Computed values

crystal & space group & case & lab value & theory & remark & result \\
\hline
Ca2Au3InAl4 & P-4m2 & neutral Au vacancy (4-fold site), 30-atom cell, from the pure elements & - & rMS-RPBEl & doubtful: it includes the strain energy of another functional's geometry & formation energy 2.01 eV \\
ilmenite-type SnZnO3 & R-3 & (11-20) facet, 5.3 Å slab & - & PBEsol & - & surface energy 1.16 J/m2 \\
CsBH4 & - & (001) slab, thickness ≈ 14 Å, indices referred to the ordered cell, Br substituted for the outermost H & - & PBEsol & - & density of states within about 0.2 eV of the Fermi level 0.216 states/eV per atom \\
orthorhombic TiCrAgS4 & I2_12_12_1 & neutral antisite Ag on the Cr sublattice (Ag_Cr), cell size N_atoms = 28 & - & PBEsol & doubtful: the moment doesn't fit the electron count, so bands are partly filled on this k-mesh & net spin moment of the cell 8.347 μB; largest spin moment on one atom 2.638 μB \\
hexagonal Sc5Ge3 & P6_3/mcm & Sb on the Sc site (Sb_Sc) (8-fold site), 1-in-20 replacement & - & r²SCAN & - & substitution energy 2.49 eV \\
Ti2NbRh3 & P4/mmm & (110) surface, 4.1 Å film & - & HSEsol+SOC & - & density of states within about 0.2 eV of the Fermi level 0.795 states/eV per atom \\
orthorhombic ordered Cs1.5Rb0.5PdH2 & Amm2 & - & - & N12 & - & volume 26.4 Å³/atom \\
stannite CdCu2GeS4 & - & (100) facet, 5.5 Å slab & bulk CdCu2GeS4 (orthorhombic, Pmn21): band gap = 2.05 eV & PBEsol & - & theoretical smallest direct gap 0.879 eV \\
tetragonal Pd5Fe3 & P4/mmm & (110) facet, 9.6 Å slab & - & r²SCAN & doubtful: it includes the strain energy of another functional's geometry & surface energy 1.82 J/m2 \\
Pd2Ni2AgIn5 & P3m1 & - & - & HISS & - & density of states within about 0.4 eV of the Fermi level 0.302 states/eV per atom \\
tetragonal Al2CoFe & P4/mmm & Pt on the Co site (Pt_Co), 1-in-8 replacement & - & PBEsol & - & density of states within about 0.4 eV of the Fermi level 0.755 states/eV per atom; spin polarisation near the Fermi level -30.11 %; net spin moment of the cell 2.943 μB; largest spin moment on one atom 0.438 μB \\
monoclinic ZnRh2Y2 & C2/c & - & - & SG4 & - & density of states within about 0.2 eV of the Fermi level 0.530 states/eV per atom \\
rhombohedral CoFe4Mn2 & R3m & - & - & MEAM (force field) & - & elastic constant C44 40.30 GPa; Poisson's ratio (Hill average) 0.367; longitudinal speed of sound in a polycrystal 5.468 km/s; transverse speed of sound in a polycrystal 2.503 km/s; elastic Debye temperature 368.4 K \\
stannite ZnCu2GeS4 & - & C on the Zn site (C_Zn), 1-in-5 replacement & undoped ZnCu2GeS4 (stannite, I-42m): band gap = 2.25 eV (300 K, direct) & PBEsol & - & theoretical gap between filled and empty levels 0.019 eV; theoretical widest gap near the Fermi level 0.243 eV \\
tetragonal NiIr4Ca2P3 & P-4m2 & Cu on the Ir site (Cu_Ir) (site 3 of 3), 1-in-12 replacement & - & BEEF-vdW & - & density of states within about 0.4 eV of the Fermi level 0.517 states/eV per atom \\
rhombohedral In3Ca4 & R-3 & (11-20) facet, 14.5 Å slab & - & LDA & doubtful: it includes the strain energy of another functional's geometry & surface energy 0.91 J/m2 \\
monoclinic La4SbAs2Te & P2/m & neutral Sb vacancy defect (v_Sb), 32-atom supercell, referenced to the pure elements & - & r²SCAN & - & formation energy 3.68 eV \\
orthorhombic Al5Cr2V2 & Immm & - & - & PET-OMat-S (machine-learned potential) & - & formation energy -0.08 eV/atom \\
L10 HgPd & - & - & - & WC & - & density of states within about 0.4 eV of the Fermi level 0.302 states/eV per atom \\
Ge3O4 & - & (010) slab, t ≈ 12 Å, outermost O atoms replaced with Se & - & vdW-DF-C09 & - & theoretical band gap 0.00 eV \\
triclinic ordered SnSi2.5Ge0.5C3 & P1 & neutral Ge self-interstitial (Ge_i), 28-atom supercell, referenced to the pure elements & - & PET-MAD-S 1.6 (machine-learned potential) & - & formation energy 6.13 eV \\
AuAg6Zn2 & - & (110) film, about 11 Å thick (on the ordered crystal's own axes), with Cu for the outermost Ag & - & PBEsol & doubtful: the cells may differ in a second way, such as a distortion that only some of them made, so their differences needn't come from the stated change & work function 4.65 eV \\
monoclinic Ni8PtCo4 & C2/m & (110) facet, 9.6 Å slab & - & r²SCAN & - & density of states within about 0.2 eV of the Fermi level 0.952 states/eV per atom; spin polarisation near the Fermi level -69.76 %; largest spin moment on one atom 2.207 μB \\
orthorhombic Pt2ZrMg3 & Pmc2_1 & - & - & r²SCAN & - & density of states within about 0.4 eV of the Fermi level 0.478 states/eV per atom \\
SnIn2Rh2 & - & (10-10) slab, ~8 Å thick, indexed on the ordered crystal's axes & - & PBEsol & - & work function 4.51 eV \\
tetragonal Mn5Nb4Zr & P4/mmm & (110) facet, 4.3 Å slab & - & r²SCAN & doubtful & work function 4.27 eV \\
tetragonal Au2Ni & I4/mmm & Ag on the Au site (Ag_Au), 1-in-18 replacement & - & N12 & doubtful: it includes the strain energy of another functional's geometry & substitution energy 0.07 eV \\
rhombohedral Ba2N & R-3m & (10-11) facet, 13.4 Å slab & bulk Ba2N (R-3m): band gap = 0 eV (metallic, no gap) & HSE06 & - & theoretical band gap 0.00 eV \\
Co5Ag3 & P1 & - & - & PBEsol & - & lattice constant a 2.628 Å; lattice constant b 4.596 Å; lattice constant c 8.930 Å \\
Ca2CoTeO6 & P21/c & (010) surface, 8.4 Å film & - & HSE06 & - & surface energy 1.49 J/m2 \\
2H-AlP & - & (11-20) facet, 7.7 Å slab & - & r²SCAN & - & electron affinity 3.83 eV \\
monoclinic Al2In4N3P3 & Cm & neutral In vacancy defect (v_In) (next to 3 N and 1 P), cell size N_atoms = 36 & - & r²SCAN & - & density of states within about 0.4 eV of the Fermi level 0.246 states/eV per atom \\